hexagonal TiCrP [#189], at a pressure of 20 GPa by rSCAN => DOS within ~0.2 eV of E<sub>F</sub> 0.441 states/eV per atom
Ge3SiO8 [C2/m], -2.4% uniaxial strain along [001] by DFT (r2SCAN) => CBM effective mass 0.31 m0
trigonal Sc<sub>2</sub>Ge<sub>2</sub>Se<sub>5</sub> [#164] by DFT (LDA) => reciprocal of the direction-averaged inverse hole effective mass 0.652 m0, polycrystalline shear modulus in the Voigt-Reuss-Hill approximation 25.56 GPa, Young's modulus (Voigt–Reuss–Hill average) 64.57 GPa, elastic modulus C<sub>11</sub> 109.7 GPa, elastic modulus C<sub>12</sub> 28.75 GPa
MoSSe, 2D slab, +3.6% uniaxial strain along the shortest lattice vector, other dimensions fixed by DFT-PBE => theoretical smallest valence-to-conduction band gap at the same k-point 1.383 eV
rhombohedral AgSn [#166] by DFT (r2SCAN) => theoretical bandgap energy 0.00 eV
trigonal ordered ZnS<sub>0.5</sub>Se<sub>0.25</sub>Te<sub>0.25</sub> [#156] by Stillinger-Weber (force field) (remark: without LO-TO splitting) => highest phonon wavenumber at q = 0 (without LO–TO splitting) 429 cm⁻¹
monoclinic Na<sub>3</sub>F<sub>2</sub>Cl [#12] by DFT-PBEsol => ε<sub>s</sub> 11.1
rhombohedral YScGa<sub>2</sub>N<sub>4</sub> [#166] by WC => CBM effective mass 0.44 m0
orthorhombic ordered PbS<sub>0.25</sub>Se<sub>0.75</sub> [#25] by rev-vdW-DF2 => unit cell dimension a 4.244 Å, b 4.432 Å, c 11.96 Å, crystallographic density D<sub>x</sub> 8.107 g cm⁻³, average nearest-neighbor distance 2.814 Å
orthorhombic Pt<sub>3</sub>Cd<sub>3</sub>Ga<sub>2</sub> [#25] by DFT-PBE => volume per atom 18.5 Å3/atom
rhombohedral WSTe [#160], in the unit cell of ReSTe by PBE+D3(BJ) => theoretical smallest valence-to-conduction band gap at the same k-point 1.520 eV
thenardite (Na<sub>2</sub>SO<sub>4</sub>) [#70], biaxially strained by -1.5% in the (001) plane by DFT (r2SCAN) => longest center-to-vertex distance in the Na coordination polyhedron 2.461 Å, lattice strain perpendicular to the (001) planes 0.593 %
vacancy-ordered double perovskite Rb<sub>2</sub>SeBr<sub>6</sub> by DFT (LDA) (remark: doubtful: it includes the strain energy of another functional's geometry) => formation energy from the elements -1.23 eV per atom
cubic CaSi<sub>2</sub> [#213] by WC => volume per atom 21.2 Å3/atom; vs measured: CaSi2 (P-3m1): volume = 22.25 Å³/atom (diffraction)
orthorhombic NbW<sub>2</sub>RuO<sub>8</sub> [#65] by DFT (r2SCAN) (remark: doubtful: it includes the strain energy of another functional's geometry) => formation energy from the elements -2.09 eV per atom
orthorhombic WMo<sub>5</sub>C<sub>6</sub> [#38], -1.5% axial strain in the [001] direction by DFT-PBE => DOS within ~0.4 eV of E<sub>F</sub> 0.209 states/eV per atom
ordered SnS<sub>0.5</sub>Se<sub>1.5</sub>, 2D slab by RPBE => E<sub>vac</sub> − E<sub>VBM</sub> 6.03 eV
tetragonal Pt<sub>8</sub>PI [#81] by DFT-PBE => formation energy from the elements 0.09 eV per atom
ε-Cu<sub>3</sub>Sn [#59] by r2SCAN+rVV10 => volume per atom 13.9 Å3/atom; vs measured: volume = 14.05 Å³/atom (diffraction)
monoclinic ordered WS<sub>1.2</sub>Se<sub>0.8</sub> [#8], biaxially strained by -1.6% in the (001) plane by GFN1-xTB (tight binding) => volume per atom 17.2 Å3/atom
C15 YAl<sub>2</sub> by revPBE => DOS within ~0.2 eV of E<sub>F</sub> 0.587 states/eV per atom
GaAlP2 [P-4m2] by r2SCAN+D3(BJ) => volume per atom 20.3 Å3/atom
monoclinic SnMoO<sub>5</sub> [#11], biaxially strained by -0.8% in the (001) plane by rev-vdW-DF2 (remark: doubtful) => reciprocal of the direction-averaged inverse hole effective mass 2.961 m0
L12 TaCo<sub>3</sub> [#221] by DFT (r2SCAN) => theoretical bandgap energy 0.00 eV
tetragonal ordered PbS<sub>0.4</sub>Te<sub>0.6</sub> [#139] by DFT-PBEsol => formation energy from the elements -0.39 eV per atom
Ba-I by PBE+SOC => DOS within ~0.2 eV of E<sub>F</sub> 1.213 states/eV per atom, mean Fermi velocity ⟨v<sub>F</sub>⟩ 3.941 10⁵ m/s
tetragonal ordered Zr<sub>0.5</sub>Ti<sub>0.5</sub>O<sub>2</sub> [#115] by hybrid DFT (HSE06) => theoretical smallest valence-to-conduction band gap at the same k-point 3.906 eV; vs measured: Zr0.5Ti0.5O2 (alloy, Pbcn): band gap = 3.65 eV (diffuse reflectance at room temperature)
Bi2Te3 [R-3m] by PET-OMAD-S+D3(BJ) (machine-learned potential) (remark: without LO-TO splitting) => highest phonon wavenumber at q = 0 (without LO–TO splitting) 138 cm⁻¹; vs measured: highest zone-centre phonon = 134 cm⁻¹ (tetradymite, Raman spectroscopy)
tetragonal Sr<sub>3</sub>HfTiO<sub>7</sub> [#107], biaxially strained by +1.2% in the (001) plane by SevenNet-l3i5+D3(BJ) (machine-learned potential) => energy difference ΔE with respect to the unstrained lattice 3.589 meV per atom, direction-averaged in-plane stress σ<sub>ip</sub> (positive for tension) 3.359 GPa
rhombohedral Sc<sub>2</sub>LuAlO<sub>6</sub> [#146] by DFT-PBE (remark: doubtful) => CBM effective mass 2.79 m0
tetragonal LiMgH<sub>2</sub> [#123], at a pressure of 10 GPa by DFT (LDA) => volume per atom 9.3 Å3/atom
monoclinic BiSb<sub>3</sub>S<sub>2</sub>Te<sub>4</sub> [#8], +1.6% axial strain in the [100] direction by PET-MAD-S 1.6+D3(BJ) (machine-learned potential) => energy difference ΔE with respect to the unstrained lattice 0.655 meV per atom, uniaxial stress σ (positive in tension) 0.423 GPa